First-principles data

HfZrIr2Co2In2 in P-4m2; DFT (PBEsol); shear modulus (VRH average) 71.48 GPa; Young's modulus (Voigt–Reuss–Hill average) 190.5 GPa; C11 303.9 GPa; C12 106.0 GPa; C13 160.4 GPa; C33 247.4 GPa
Cl$_2$HTl in P2$_1$/m; rev-vdW-DF2; shear modulus (VRH average) 3.57 GPa; Young's modulus (Voigt–Reuss–Hill average) 9.36 GPa; Poisson's ratio (Hill) 0.312
AsAuSr in P6$_3$/mmc; DFT (r2SCAN); shear modulus (VRH average) 36.93 GPa; Young's modulus (Voigt–Reuss–Hill average) 92.82 GPa; C11 149.5 GPa; C12 60.76 GPa; C13 26.36 GPa; C33 83.58 GPa
RbSScSe in R3m, cell parameters taken from KScSSe; DFT (PBEsol); shear modulus (VRH average) 33.75 GPa; Young's modulus (Voigt–Reuss–Hill average) 85.51 GPa; C11 101.7 GPa; C12 32.20 GPa; C13 43.46 GPa
AuPt$_3$Sn$_8$ in R$\bar{3}$; PET-MAD-S 1.6 (machine-learned potential); shear modulus (VRH average) 9.50 GPa; Young's modulus (Voigt–Reuss–Hill average) 27.51 GPa; C11 105.7 GPa; C12 79.48 GPa; C13 81.40 GPa; C33 109.9 GPa
AlNiTi in P6$_3$/mmc; PET-OMat-S (machine-learned potential); shear modulus (VRH average) 45.00 GPa; Young's modulus (Voigt–Reuss–Hill average) 121.3 GPa; C11 241.0 GPa; C12 105.1 GPa; C13 93.76 GPa; C33 156.8 GPa
Al$_2$CuPSe$_2$ in I$\bar{4}$m2; SevenNet-0 (machine-learned potential); shear modulus (VRH average) 24.12 GPa; Young's modulus (Voigt–Reuss–Hill average) 64.86 GPa; C11 104.8 GPa; C12 38.56 GPa; C13 59.83 GPa; C33 103.8 GPa
MoNb$_4$Ti in F$\bar{4}$3m, cell parameters taken from TiV$_4$Mo; PET-OMat-S (machine-learned potential); shear modulus (VRH average) 70.87 GPa; Young's modulus (Voigt–Reuss–Hill average) 200.8 GPa; C11 460.7 GPa; C12 374.2 GPa; C44 98.67 GPa; Poisson's ratio (Hill) 0.417
IrKTe$_2$ in P$\bar{3}$m1; DFT (PBEsol); shear modulus (VRH average) 28.40 GPa; Young's modulus (Voigt–Reuss–Hill average) 71.54 GPa; C11 114.0 GPa; C12 37.85 GPa; C13 27.50 GPa
Pt$_2$S$_7$Se$_3$Sn$_3$ in P3m1; PET-MAD-S 1.6+D3(BJ) (machine-learned potential); shear modulus (VRH average) 26.95 GPa; Young's modulus (Voigt–Reuss–Hill average) 67.65 GPa; C11 143.3 GPa; C12 46.77 GPa; C13 19.50 GPa; C33 41.56 GPa
rocksalt NpTe; PET-OMat-S (machine-learned potential); shear modulus (VRH average) 15.65 GPa; Young's modulus (Voigt–Reuss–Hill average) 43.14 GPa; C11 151.8 GPa; C12 12.86 GPa; C44 1.56 GPa; Poisson's ratio (Hill) 0.379
AlAu$_6$Cu in P4/mmm; MACE-MPA-0 (machine-learned potential); shear modulus (VRH average) 20.48 GPa; Young's modulus (Voigt–Reuss–Hill average) 58.33 GPa; C11 148.3 GPa; C12 116.1 GPa; C13 118.5 GPa; C33 148.8 GPa
CrMoP$_8$ in C2; PET-OMat-S (machine-learned potential); shear modulus (VRH average) 81.05 GPa; Young's modulus (Voigt–Reuss–Hill average) 199.1 GPa; Poisson's ratio (Hill) 0.228; polycrystalline P-wave velocity 7.402 km/s; v$_t$ (polycrystal) 4.393 km/s; Debye temperature (elastic) 579.1 K
chalcopyrite As$_2$CdGe; optB88-vdW; shear modulus (VRH average) 24.90 GPa; Young's modulus (Voigt–Reuss–Hill average) 64.24 GPa; C11 75.91 GPa; C12 39.60 GPa; C13 40.36 GPa; C33 67.17 GPa; vs experiment: shear modulus = 29.5 GPa, Young's modulus = 74 GPa, C11 = 98 GPa (single crystal), C12 = 60.5 GPa (single crystal), C13 = 59.7 GPa (chalcopyrite, single crystal, 290 K, ultrasonic wave velocity), C33 = 86.6 GPa (single crystal)
Cr2Ru3Rh3Hg4 in Pmmm; MACE-MPA-0 (machine-learned potential); shear modulus (VRH average) 50.10 GPa; Young's modulus (Voigt–Reuss–Hill average) 135.1 GPa; Poisson's ratio (Hill) 0.348; polycrystalline P-wave velocity 4.055 km/s; v$_t$ (polycrystal) 1.955 km/s; Debye temperature (elastic) 259.5 K
F$_5$ScSn in Immm; PET-MAD-S 1.6 (machine-learned potential); shear modulus (VRH average) 21.36 GPa; Young's modulus (Voigt–Reuss–Hill average) 58.22 GPa; Poisson's ratio (Hill) 0.363; polycrystalline P-wave velocity 5.300 km/s; v$_t$ (polycrystal) 2.458 km/s; Debye temperature (elastic) 318.3 K